Task: estimate the optB88-vdW result for cubic PbHfSr2O6 (space group Fm-3m, No. 225).
Answer: conduction-band effective mass 0.33 m₀

Task: estimate the MACE-MPA-0 (machine-learned potential) result for cubic Rh3V (space group Pm-3m, No. 221) (+0.8% axial strain in the [001] direction).
Answer: mean atomic volume 14.0 Å3/atom
Experimentally, unstrained Rh3V (Pm-3m) has a volume of 13.55 Å³/atom (diffraction).

Task: estimate the rigid-ion Morse (force field) result for tetragonal Zr3TiO8 (space group I4/mmm, No. 139) (pressurized to 4 GPa).
Answer: mean atomic volume 10.6 Å3/atom

Q: What does PBEsol give for a nanosheet of SnHfS2Se2?
A: The lattice parameter along the a axis is 3.663 Å, the unit-cell parameter b is 6.512 Å, the mean nearest-neighbour (NN) spacing is 2.598 Å, the thickness between the outermost atoms is 3.228 Å, the shortest bond length from Hf to its first coordination sphere is 2.537 Å and the distance from hafnium to the furthest atom in its first coordination sphere is 2.711 Å.